## BaTe$_2$O$_6$ (Cmcm, no. 63)
r²SCAN+U results
net spin moment: 0.0 μB/atom

## strontium magnesium phosphide Sr$_2$MgP$_2$ (Cmc2$_1$, no. 36)
r²SCAN+rVV10 results
net spin moment: 0.0 μB/atom

## La$_3$CuSiS$_7$ (P6$_3$, no. 173)
HSE06 results
net spin moment: 0.0 μB/atom

## lanthanum ruthenium carbide La$_2$RuC$_4$ (Ibam, no. 72)
r2SCAN results
net spin moment: 0.0 μB/atom

## layered perovskite SRO214
r2SCAN results
remark: the magnetic order is undecided
net spin moment: 0.3 μB/atom

## lanthanum niobium silicide LaNbSi (P4/nmm, no. 129)
PBEsol results
net spin moment: 0.0 μB/atom

## strontium phosphide Sr$_3$P$_4$ (Fdd2, no. 43)
r²SCAN+rVV10 results
net spin moment: 0.0 μB/atom

## SrCo4(TeO3)4Cl2 (C2/c)
r²SCAN+U+rVV10 results
net spin moment: 0.0 μB/atom

## Li3Fe3OF7 (Cc)
r2SCAN results
net spin moment: 0.0 μB/atom

## sodium silver cadmium sulfide NaAgCdS$_2$ (P2/m, no. 10)
r²SCAN+rVV10 results
net spin moment: 0.0 μB/atom

## LiTCB (LiBC$_4$N$_4$) (P-43m, no. 215)
r2SCAN results
net spin moment: 0.0 μB/atom

## B20 cobalt monosilicide
r2SCAN results
net spin moment: 0.0 μB/atom

## Ag2CuSbS4 (I-4)
r2SCAN results
net spin moment: 0.0 μB/atom

## Ca3AsBr3 (#221)
r2SCAN results
net spin moment: 0.0 μB/atom

## intermetallic Mg$_3$Cd (P6$_3$/mmc, no. 194)
r²SCAN+rVV10 results
net spin moment: 0.0 μB/atom

## In$_2$TeS$_2$ (Cc, no. 9)
r²SCAN+rVV10 results
net spin moment: 0.0 μB/atom

## iron aluminum silicide Fe$_3$Al$_2$Si$_4$ (Cmcm, no. 63)
r2SCAN results
net spin moment: 0.0 μB/atom

## lutetium nickel rhodium oxide Lu$_2$NiRhO$_6$ (P2$_1$/c, no. 14)
r²SCAN+U results
net spin moment: 0.1 μB/atom

## YNiBC (P4/nmm, no. 129)
PBEsol results
net spin moment: 0.0 μB/atom

## α-Al$_4$SiC$_4$
r²SCAN+rVV10 results
net spin moment: 0.0 μB/atom

## LaCd3(CN2)2F5 (Cm)
HSE06 results
net spin moment: 0.0 μB/atom

## lithium dysprosium sulfide LiDy$_6$S$_8$ (C2/m, no. 12)
r2SCAN results
remark: 4f moments left out
net spin moment: 0.0 μB/atom

## half-Heusler MgCuBi (F-43m, no. 216)
r2SCAN results
net spin moment: 0.0 μB/atom

## zirconium aluminum nitride Zr$_5$Al$_3$N (P6$_3$/mcm, no. 193)
r2SCAN results
net spin moment: 0.0 μB/atom

## LiVSiO4 (Cmcm)
r²SCAN+U+rVV10 results
net spin moment: 0.0 μB/atom

## magnesium cobalt germanide MgCoGe (P4/nmm, no. 129)
PBEsol results
net spin moment: 0.0 μB/atom

## intermetallic Ni$_3$Rh (P6$_3$/mmc, no. 194)
r2SCAN results
net spin moment: 0.9 μB/atom

## manganese vanadium telluride MnVTe$_3$ (P-31c, no. 163)
r2SCAN results
net spin moment: 1.2 μB/atom

## Fe3Co3Si2 (R3m)
r2SCAN results
net spin moment: 1.4 μB/atom
measured: Fe1.5Co1.5Si (alloy, Fm-3m): saturation moment per atom 1.405 μB (1.8 K, SQUID magnetometry)

## intermetallic MgCu$_6$Al$_6$ (Immm, no. 71)
r2SCAN results
net spin moment: 0.0 μB/atom

## holmium titanium germanide HoTiGe (P4/nmm, no. 129)
r2SCAN results
remark: 4f moments left out
net spin moment: 0.2 μB/atom

## MnNb3S6 (P6322)
r²SCAN+rVV10 results
net spin moment: 0.4 μB/atom